At the DFT-PBEsol level, Ge2SiCAs4O2 (P1) (1 + 1 superlattice) shows a formation enthalpy of -0.23 eV per atom.

At the DFT-PBE level, Ag2 Ga1 In1 Se4 (I-4, #82) (3 + 3 superlattice) (remark: doubtful: it includes the strain energy of another functional's geometry) shows a formation enthalpy of -0.44 eV per atom.

At the DFT-r2SCAN level, Ti2MoWSe2S2 (P3m1) (1 + 1 superlattice) shows a formation enthalpy of -0.67 eV per atom.

According to DFT (LDA), MnCoNi (I4mm) (remark: doubtful: it includes the strain energy of another functional's geometry) has a formation enthalpy of 0.04 eV per atom.

According to AM05, PtAu (P-6m2) (remark: doubtful: it includes the strain energy of another functional's geometry) has a formation enthalpy of 0.07 eV per atom.

According to PET-MAD-S 1.6 (machine-learned potential), C2 Ge2 Nb1 Si1 Sn2 (P3m1, #156) (1 + 1 superlattice) has a formation enthalpy of 0.50 eV per atom.

According to SevenNet-l3i5 (machine-learned potential), MoWAl2N4 (P3m1) (1 + 1 superlattice) has a formation enthalpy of -0.61 eV per atom.

According to DFT-r2SCAN, Au2 Ge1 Lu2 Sn1 (P3m1, #156) (1 + 1 superlattice) has a formation enthalpy of -0.81 eV per atom.

At the PBE+D3(BJ) level, a 2D sheet of cadmium difluoride shows a formation enthalpy of -2.03 eV per atom.

At the DFT-PBE level, ordered CdS0.5Se0.5 (P63mc, #186) (remark: doubtful: it includes the strain energy of another functional's geometry) shows a formation enthalpy of -0.62 eV per atom.

According to DFT-r2SCAN, Mn1 S1 Se1 (P2/m, #10) (remark: doubtful: it includes the strain energy of another functional's geometry) has a formation enthalpy of -0.72 eV per atom.

At the PET-OMat-S (machine-learned potential) level, Bi1 Li1 Te2 (I41/amd, #141) shows a formation enthalpy of -0.48 eV per atom.

According to MACE-MPA-0 (machine-learned potential), ordered KCl0.5I0.5 (R-3m, #166) has a formation enthalpy of -1.83 eV per atom.

According to PET-MAD-S 1.6 (machine-learned potential), NbWGeSi3 (Cm) has a formation enthalpy of -0.30 eV per atom.

According to optB86b-vdW, Pd1 Pt1 Si2 (Pmc21, #26) (remark: doubtful: it includes the strain energy of another functional's geometry) has a formation enthalpy of -0.59 eV per atom.

At the DFT-PBEsol level, InGaSb2 (C222) shows a formation enthalpy of -0.01 eV per atom.

According to LAK, cubic Laves phase SrPd2 (Fd-3m) (remark: doubtful: it includes the strain energy of another functional's geometry) has a formation enthalpy of -0.59 eV per atom.

According to DFT-PBE, Al1 La1 Pt2 Si1 (P4/nmm, #129) has a formation enthalpy of -1.10 eV per atom.

At the DFT-PBEsol level, Pt3SnPbTeS (R3m) (2 + 2 superlattice) (remark: doubtful: it relaxed to a cell whose proportions differ from the given one's by over 8%) shows a formation enthalpy of -0.27 eV per atom.

Experiment gives AlSb (F-43m) a formation enthalpy of -50.2 kJ/mol (zincblende, 300 K). At the MS2 level, zinc blende aluminium antimonide shows a formation enthalpy of -0.24 eV per atom.

According to SCAN, Al4 Cu1 Ni1 Rh1 Ru1 (Pmm2, #25) (1 + 1 superlattice) (remark: doubtful: it includes the strain energy of another functional's geometry) has a formation enthalpy of -0.84 eV per atom.

At the DFT-PBEsol level, Cs2IBr (P4/mmm) (1 + 1 superlattice) shows a formation enthalpy of -1.80 eV per atom.

In the lab, SnO (P4/nmm) shows a formation enthalpy of -285.8 kJ/mol, or -1.481 eV/atom (298 K, Barin thermochemical tables). At the PBE+D3(BJ) level, alpha-SnO (P4/nmm) shows a formation enthalpy of -1.37 eV per atom.

At the PET-OMat-S (machine-learned potential) level, MnFeCo2Pt2Ni2 (Pmmm) (1 + 1 superlattice) shows a formation enthalpy of -0.17 eV per atom.